Calculated properties

Compound, Space group, experiment, Method, "Superconducting critical temperature Tc (isotropic Migdal–Eliashberg, r2SCAN) [K]"
Sc4CS2, Cmmm, -, isotropic Eliashberg theory in r2SCAN, 0.0
PtGe2, No. 58, -, isotropic Eliashberg theory in r2SCAN, 0.5
Mg2IrH3, No. 69, -, isotropic Eliashberg theory in r2SCAN, 0.0
Ba4Pt3Si, No. 38, -, isotropic Eliashberg theory in r2SCAN, 0.8
Ti2Cu2SiP, No. 26, -, isotropic Eliashberg theory in r2SCAN, 0.0
SrAcTl2, No. 38, -, isotropic Eliashberg theory in r2SCAN, 0.6
tetragonal Pt2Si, -, -, isotropic Eliashberg theory in r2SCAN, 0.0
TiRuIrIn, No. 131, -, isotropic Eliashberg theory in r2SCAN, 0.0
Th4Si3Te2, No. 164, -, isotropic Eliashberg theory in r2SCAN, 0.0
AgTe2, No. 205, -, isotropic Eliashberg theory in r2SCAN, 2.7
Ir2BeSi, Fm-3m, -, isotropic Eliashberg theory in r2SCAN, 0.0
hcp TcH, -, -, isotropic Eliashberg theory in r2SCAN, 0.7
SrAgAu4, No. 216, -, isotropic Eliashberg theory in r2SCAN, 0.1
Zr4Ni4TlPb3, No. 215, -, isotropic Eliashberg theory in r2SCAN, 0.0
NaSrPtH6, No. 216, -, isotropic Eliashberg theory in r2SCAN, 0.5
Li2SrGe2, I4/mmm, -, isotropic Eliashberg theory in r2SCAN, 0.0
Ti2InN, No. 166, "Ti2InN (Cr2AlC type, P63/mmc): superconducting temperature = 7.3 K (polycrystal, resistivity)", isotropic Eliashberg theory in r2SCAN, 4.4
full-Heusler ScAu2Al, -, "superconducting temperature = 4.95 K (from the heat capacity, on a polycrystal)", isotropic Eliashberg theory in r2SCAN, 5.0
AgCdAl8, No. 99, -, isotropic Eliashberg theory in r2SCAN, 0.6
Pt5HgSi, No. 123, -, isotropic Eliashberg theory in r2SCAN, 0.5
LiRh6SiP3, No. 187, -, isotropic Eliashberg theory in r2SCAN, 0.9
BaIr2H7, No. 65, -, isotropic Eliashberg theory in r2SCAN, 1.4
LiAl3, No. 139, -, isotropic Eliashberg theory in r2SCAN, 1.8
TlTiS2, P-3m1, -, isotropic Eliashberg theory in r2SCAN, 2.1
La2HgH2, No. 139, -, isotropic Eliashberg theory in r2SCAN, 0.8
SrAgAl, P213, -, isotropic Eliashberg theory in r2SCAN, 0.0
Li3Hg3Nb2O4, No. 164, -, isotropic Eliashberg theory in r2SCAN, 0.3
NaThRuH6, No. 216, -, isotropic Eliashberg theory in r2SCAN, 0.5
hexagonal NbB2, -, "superconducting temperature = 0.62 K (AlB2 type, also reported non-superconducting)", isotropic Eliashberg theory in r2SCAN, 12.4
Be2AlB4, Immm, -, isotropic Eliashberg theory in r2SCAN, 4.4
Tl3Sb, No. 167, -, isotropic Eliashberg theory in r2SCAN, 3.7
Tl2PdTe3, P-3m1, -, isotropic Eliashberg theory in r2SCAN, 2.4